Simulation summary

Calculations on reidite (ZrSiO4) [I41/a] (+1.6% biaxial strain in the (001) plane) with DFT-HSE06 yield a volume of 9.9 Å3/atom. Experimentally, unstrained ZrSiO4 (I41/a) has a volume of 10.09 Å³/atom (diffraction).
Calculations on BaSnN<sub>2</sub> [I-42d] with DFT-r2SCAN yield a volume of 18.5 Å3/atom.
Calculations on barium triselenide [P4/mbm] with rev-vdW-DF2 yield a volume of 27.8 Å3/atom. In experiments on BaSe3 (P-421m), the volume is 28.15 Å³/atom (diffraction).
Calculations on Ni<sub>2</sub>SnPbO<sub>6</sub> [R3] with DFT-PBEsol yield a volume of 11.4 Å3/atom.